DFT results

Compound; Space group; Case; Theory; Volume [Å3/atom]; lab value
MgCdTe2; P3m1; -3% uniaxial strain along [11-20]; DFT (LDA); 32.5; -
rhombohedral Al2NP; R-3m; uniaxial strain ε = -0.75% along [1-100]; DFT-PBEsol; 11.8; -
3R-CuInO2; -; -; AM05; 13.9; volume = 13.60 Å³/atom (diffraction)
bcc Fe; Im-3m; -; AM05; 10.8; volume = 11.64 Å³/atom (10 K, diffraction)
orthorhombic Nb2S5; Pmm2; -; MACE-MPA-0 (machine-learned potential); 22.9; -
orthorhombic GaAl3P2As2; Pmm2; -; DFT-PBE; 22.2; -
rhombohedral ZnGeN2; R3m; -; SevenNet-0+D3(BJ) (machine-learned potential); 11.7; ZnGeN2 (Pna21): volume = 11.40 Å³/atom (diffraction)
Eu3Ni7BC; P63/mmc; -; PBE+U; 14.1; -